Calculations on ordered W₀.₅Mo₀.₅SSe [No. 187] ((0001)-plane biaxial strain: +1.5%) with PET-OMat-S+D3(BJ) (machine-learned potential) yield a cell volume per atom of 19.0 Å³ per atom.
With PBE, we obtain for NiSn₄ [No. 68] a cell volume per atom of 23.7 Å³ per atom.
With SevenNet-0 (machine-learned potential), we obtain for γ-TiAl a cell volume per atom of 16.2 Å³ per atom.
With SCAN, we obtain for LaB6 [Pm-3m] a cell volume per atom of 10.2 Å³ per atom. When it is measured, the volume is 10.26 Å³/atom (diffraction).